DFT results

La3Pd2Ni7 in C2/m, monoclinic was studied in r²SCAN, where its DOS within ~0.4 eV of EF equals 0.734 states/eV per atom.

V2In in I4/mmm, tetragonal was studied in r²SCAN, where its DOS within ~0.4 eV of EF equals 0.777 states/eV per atom, its G_Hill equals 90.42 GPa, its Young's modulus E in the Hill approximation equals 224.5 GPa, its elastic stiffness coefficient c11 equals 244.2 GPa, its elastic stiffness coefficient c12 equals 117.9 GPa and its elastic stiffness coefficient c13 equals 92.13 GPa.

BaTiAsPO8 in P3, trigonal was studied in DFT-LDA, where its reciprocal of the direction-averaged inverse hole effective mass equals 2.732 m_0 and its enthalpy of mixing ΔH_mix from the P-3 end members BaTiAs2O8 and BaTiP2O8 equals 4.415 meV atom⁻¹.

Within r²SCAN, the (11-20) CoAgAl2 surface in P-3m1, trigonal (d_slab = 8.5 Å) is found to have a surface energy of 1.5 J/m².

A neutral O vacancy (site 3 of 3) in LiMnBO3 in P-6 (36-atom cell, from the pure elements) was studied in GGA-PBEsol (remark: not the ground state), where its formation enthalpy equals 6.0 eV.

Within HISS+SOC, the (100) Pt2Cu surface in Pnma, orthorhombic (d_slab = 7.6 Å) (remark: doubtful: it includes the strain energy of another functional's geometry) is found to have a surface energy of 2.1 J/m².

NaLiZnTe2 in P3m1 was studied in r²SCAN, where its heat of formation equals -0.9 eV atom⁻¹.

Within HSE12, substitutional Sb on the In site in Pd3In in Pm-3m, cubic (1 of 8 replaced) is found to have a DOS within ~0.4 eV of EF of 0.384 states/eV per atom.

Within r²SCAN, the (11-20) Mg2NiO3 surface in P-3m1, trigonal (d_slab = 4.5 Å) is found to have a CBM depth below vacuum of 3.0 eV.

Within GGA-PBEsol, the (110) PuRu surface in Pm-3m, cubic (d_slab = 11.7 Å) (remark: doubtful) is found to have an E_vac − EF of 3.2 eV.

Sr substituting for Ti in Heusler TiCo2Al in Fm-3m (1 in 8) was studied in r2SCAN+rVV10, where its substitutional energy equals 5.5 eV.

SrO (strontia) in P6_3/mmc, hexagonal was studied in rigid-ion Morse (force field), where its cell volume per atom equals 21 Å³/atom. Measurements on SrO (Fm-3m) find a volume of 17.01 Å³/atom (diffraction).

Within r²SCAN, a neutral vacancy on the K sublattice (12-fold site) in K3Cu2F7 in I4/mmm, tetragonal (24-atom simulation cell) is found to have a DOS within ~0.4 eV of EF of 0.141 states/eV per atom, a spin polarization near EF of -97.93 %, a total spin magnetic moment of the cell of 5 μB and a largest atomic spin magnetic moment of 0.927 μB.

Substitutional Pd on the Co site in a sheet of CoO2 (cobalt(IV) oxide) (1 of 12 replaced) was studied in r²SCAN (remark: doubtful), where its substitutional energy equals 1.8 eV.

the (010) Rb4IrO4 surface in C2/m, monoclinic (d_slab = 12.9 Å) was studied in GGA-PBEsol (remark: doubtful: two programs disagree under PBEsol), where its magnetic moment equals 0.3 Bohr magnetons per atom.

Within r²SCAN, SnAsTe3 in P2_1/m, monoclinic is found to have a DOS within ~0.2 eV of EF of 0.400 states/eV per atom.